C10H8N2O3S (P-1): theory against experiment

Volume: lab: 9.97 Å³/atom (293 K, diffraction) | calculated: r2SCAN+rVV10 9.41 Å³/atom